Computed values

We ran HSE06 on BaAgGaSn2 (I4mm) and found that its N(E) within ~0.2 eV of EF is 0.206 states/eV per atom.
We ran PBEsol on AgTlTe (P4/nmm) and found that its V/N is 27.9 Å³/atom. In experiments on AgTlTe (Pnma), the volume is 27.44 Å³/atom (diffraction).
When MgCd2Hg3Te6 (P3m1) is calculated with HSE06, the calculated lowest direct band-gap energy E_dir is 0.643 eV.
When ordered MgS0.5Te0.5 (P3m1) (uniaxial strain ∥ [0001]: -3%, transverse dimensions constant) is calculated with HSE06, the wavenumber of the lowest-lying optical phonon at the Brillouin zone centre (negative if imaginary) is 30.26 cm^-1.
When 15R-ZnS (R3m) (+1.6% biaxial strain parallel to (0001), zero out-of-plane strain) is calculated with r2SCAN, the E_strain is 5.654 meV atom⁻¹ and the average in-plane stress (σxx + σyy)/2 (tensile > 0) is 2.794 GPa.
When ordered MnSn0.5Si0.5 (Cmmm) is calculated with MACE-MPA-0 (machine-learned potential) (remark: doubtful: it relaxed to a cell whose proportions differ from the given one's by over 8%), the V/N is 15.1 Å³/atom.
When CdZn5STe3Se2 (Cm) is calculated with HSE06, the mean interatomic distance between selenium and its 4 nearest neighbouring atoms is 2.526 Å and the mean interatomic distance between tellurium and its 4 nearest neighbouring atoms is 2.679 Å.
When Cu10InSn (C2/m) (-2.4% biaxial strain parallel to (010), zero out-of-plane strain) is calculated with HSE12s, the calculated VBM–CBM gap is 0.00 eV.